First-principles data

According to GGA-PBEsol, monoclinic ordered Ge0.25Si0.75O2 in P2/m, No. 10 has a mean atomic volume of 8.2 A^3/atom.
In experiments on NiSi2 (Fm-3m), the volume is 13.17 Å³/atom (diffraction). According to r2SCAN meta-GGA, cubic NiSi2 in Fm-3m, No. 225 has a mean atomic volume of 13.0 A^3/atom.
At the GGA-PBE level, NbGeO4 in I-4m2 (remark: doubtful: it includes the strain energy of another functional's geometry) shows an enthalpy of formation of -1.98 eV atom⁻¹.
According to GW (G0W0@PBE), trigonal ordered W0.5Mo0.5S0.5Se1.5 in P3m1, No. 156 (+1% biaxial strain in the (0001) plane) has a calculated electronic band gap of 1.12 eV.
At the GGA-PBE level, orthorhombic SmFe2Co2B in Cmm2, No. 35 shows a mean atomic volume of 12.9 A^3/atom.
At the DFT-LDA level, cubic ZnFe2Se4 in Fd-3m, No. 227 (no spin) (remark: doubtful) shows a density of electronic states g(E) within roughly 0.4 eV on either side of the Fermi level of 0.955 states/eV per atom.
At the GGA-PBE level, hexagonal VNbN2 in P63/mmc, No. 194 shows a density of 7.301 g/cm^3, an average nearest-neighbor distance ⟨dNN⟩ of 2.118 Å, a lattice parameter a of 2.842 Å, a cell length c of 11.17 Å and a mean Nb-site bond distance (CN = 6) of 2.236 Å.
According to PBE+D3(BJ), a 2D slab of BiSbI6 has a CBM depth below vacuum of 3.89 eV.
At the rev-vdW-DF2 level, monoclinic B6N5Sb in Cm, No. 8 shows a density of electronic states g(E) within roughly 0.4 eV on either side of the Fermi level of 0.078 states/eV per atom.
According to HSE06@PBE, orthorhombic GaAl5As6 in Pmm2, No. 25 (+3% biaxial strain in the (001) plane, other dimensions held) has a calculated lowest direct bandgap of 1.596 eV.
Experimentally, Al (Fm-3m) has a C44 of 28 GPa (fcc, single crystal, 300 K, literature measurements), a Poisson's ratio of 0.33 (cast), a longitudinal speed of sound of 6.35 km/s (commercial-purity 2S-O), a transverse speed of sound of 3100 m/s (fcc, 293 K) and a Debye temperature of 428 K (referred to 0 K). At the GGA-PBEsol level, Al shows an elastic constant C44 of 39.24 GPa, a νH of 0.316, a polycrystalline longitudinal sound velocity of 6.850 km s⁻¹, a speed of sound (shear waves, polycrystal) of 3.556 km s⁻¹ and a ΘD (elastic) of 467.9 K.
At the GGA-PBEsol level, Ge7Si3 in R3m (+3% biaxial strain in the (0001) plane) shows a lattice parameter a of 4.083 Å, a cell length c of 47.98 Å, a density of 4.262 g/cm^3, an average nearest-neighbor distance ⟨dNN⟩ of 2.435 Å, a minimum first-shell distance around Si of 2.408 Å and a distance from silicon to the furthest atom in its first coordination sphere of 2.471 Å.